- ordered Ga0.875Al0.125P (space group P3m1), biaxially strained by -2% in the (0001) plane: revPBE hole conductivity effective mass (directional harmonic mean) 0.270 m_e, energy difference ΔE with respect to the unstrained lattice 10.20 meV atom⁻¹, half-trace of the in-plane stress tensor (compression negative) -3.870 GPa
- ilmenite-type ZnSnO3 (space group R-3): PBE calculated band-gap energy 1.28 eV; vs measured: optical gap 3.7 eV (at an unstated temperature, by optical absorption)